Simulation summary

Fe4O5 (Cmcm) by GGA-PBE => stiffness matrix element C33 225 GPa, stiffness matrix element C44 56.8 GPa, stiffness matrix element C66 59.5 GPa
Ca3Fe2Si3O12 (Ia-3d) by rev-vdW-DF2 => stiffness matrix element C33 260 GPa, stiffness matrix element C44 75.1 GPa, stiffness matrix element C66 75.1 GPa [expt.: C44 = 85 GPa (andradite, garnet, single crystal, 298 K, 96 mol% andradite)]
H-phase Ti2CS by vdW-DF3-opt2 => stiffness matrix element C33 369 GPa, stiffness matrix element C44 172 GPa, stiffness matrix element C66 122 GPa
skutterudite CoAs3 by HSE => stiffness matrix element C33 278 GPa, stiffness matrix element C44 92.9 GPa, stiffness matrix element C66 92.9 GPa
C15 ZrMo2 (Fd-3m, no. 227) by HSE06+D3 => stiffness matrix element C33 309 GPa, stiffness matrix element C44 82.3 GPa, stiffness matrix element C66 82.3 GPa
InVO4 (Cmcm) by optB86b-vdW => stiffness matrix element C33 141 GPa, stiffness matrix element C44 44.0 GPa, stiffness matrix element C66 33.8 GPa
AlO(OH) (Pmn21, no. 31) by SCAN => stiffness matrix element C33 374 GPa, stiffness matrix element C44 178 GPa, stiffness matrix element C66 137 GPa
dolomite CaMg(CO3)2 by rev-vdW-DF2 => stiffness matrix element C33 111 GPa, stiffness matrix element C44 41.5 GPa, stiffness matrix element C66 67.7 GPa [expt.: C33 = 112.8 GPa (ultrasonic), C44 = 39.8 GPa (ultrasonic)]
lacunar spinel GaV4S8 (F-43m, no. 216) by SCAN => stiffness matrix element C33 138 GPa, stiffness matrix element C44 54.8 GPa, stiffness matrix element C66 54.8 GPa
wurtzite CdS (P63mc) by B3LYP => stiffness matrix element C33 90.0 GPa, stiffness matrix element C44 16.8 GPa, stiffness matrix element C66 18.7 GPa [expt.: C33 = 94.8 GPa (single crystal, 298 K), C44 = 14.58 GPa (B4 (α-ZnS type), 300 K), C66 = 16.3 GPa (300 K)]
Bi2Ga4O9 (Pbam) by vdW-DF-cx => stiffness matrix element C33 203 GPa, stiffness matrix element C44 61.9 GPa, stiffness matrix element C66 70.6 GPa
NdScO3 (Pnma) by optB86b-vdW => stiffness matrix element C33 281 GPa, stiffness matrix element C44 86.5 GPa, stiffness matrix element C66 103 GPa
cubic KMnF3 by B3LYP => stiffness matrix element C33 114 GPa, stiffness matrix element C44 25.0 GPa, stiffness matrix element C66 25.0 GPa [expt.: C44 = 27.27 GPa (perovskite, 293 K, sound velocity)]
chalcopyrite AgGaS2 (I-42d, no. 122) by BLYP => stiffness matrix element C33 65.2 GPa, stiffness matrix element C44 28.4 GPa, stiffness matrix element C66 29.9 GPa [expt.: C33 = 75.8 GPa (chalcopyrite, Brillouin scattering), C44 = 24.1 GPa (chalcopyrite, Brillouin scattering), C66 = 30.8 GPa (tetragonal, single crystal, 298 K)]
CaFeSi2O6 hedenbergite by rev-vdW-DF2 => stiffness matrix element C33 242 GPa, stiffness matrix element C44 48.7 GPa, stiffness matrix element C66 66.9 GPa
cubic perovskite KTaO3 by MS2 => stiffness matrix element C33 463 GPa, stiffness matrix element C44 105 GPa, stiffness matrix element C66 105 GPa [expt.: C44 = 99 GPa (cubic perovskite, single crystal, Brillouin scattering)]